- SnGeTe2 (Pm, #6), ε_biax = +2% in the (001) plane: PET-OMat-S (machine-learned potential) strain energy per atom 6.098 meV/atom, ⟨σ_∥⟩ (tension positive) 1.442 GPa
- Ga4PAs3 (P-4m2, #115): DFT-PBEsol formation energy -0.33 eV per atom
- 51R-SiC (R3m, #160): DFT-PBEsol volume 10.3 Å³/atom; vs experiment: volume = 10.34 Å³/atom (51-layer polytype, diffraction)
- rock-salt CuI: PBE+D2 formation energy -0.14 eV per atom; vs experiment: CuI (F-43m): formation enthalpy = -67.8 kJ/mol (298.15 K)
- Sn4SeTe3 (R-3m, #166): PET-OMAD-S (machine-learned potential) volume 29.7 Å³/atom
- Ba3Al2Sn2 (Immm, #71), ε_biax = +2.4% in the (001) plane: DFT (r2SCAN) distance from aluminum to the furthest atom in its first coordination sphere 2.802 Å, strain perpendicular to the (001) plane -1.346 %
- CdZn3O4 (Cm, #8), at 12 gigapascals: DFT-PBE unit-cell edge length a 11.96 Å, lattice parameter b 3.267 Å, c-axis lattice parameter 5.643 Å, density ρ 6.264 g/cm3, ⟨d_NN⟩ 1.973 Å
- AlGaAs2 (P-4m2, #115), ε_biax = +1.6% in the (001) plane: DFT-PBEsol lowest zone-center optical phonon frequency (negative if imaginary) 58.60 cm-1
- GeSiO4 (P-421m, #113): TPSS theoretical E_g^dir 2.794 eV
- scheelite YNbO4: DFT-PBEsol lowest zone-center optical phonon frequency (negative if imaginary) 101.0 cm-1, one-third of the trace of the high-frequency dielectric tensor 4.871, directionally averaged long-wavelength refractive index 2.207, extraordinary minus ordinary refractive index -0.065
- LiInSe2 (P-4m2, #115): optB88-vdW formation energy -0.90 eV per atom
- Cd5HgSe2Te4 (P3m1, #156): PBE+D4 volume 32.9 Å³/atom
- KBiNb2O6 (Amm2, #38): SevenNet-l3i5 (machine-learned potential) volume 13.8 Å³/atom
- Cu2GePSb (P4mm, #99), in the Cu2GePAs lattice: DFT-PBE N(E) within ~0.2 eV of E_F 0.323 states/eV per atom
- Hf2Nb2CrC5 (R3m, #160): DFT-PBEsol theoretical band gap 0.00 eV
- B2 AuCd (Pm-3m), +1.6% biaxial strain in the (001) plane: DFT-PBEsol density ρ 14.04 g/cm3, ⟨d_NN⟩ 2.876 Å, shortest Cd–X distance (X in the first shell) 2.876 Å, distance from cadmium to the furthest atom in its first coordination sphere 2.876 Å, strain perpendicular to the (001) plane -3.138 %; vs experiment: unstrained AuCd (trigonal, P31m): density = 14.02 g/cm³ (298 K, X-ray density, X-ray diffraction)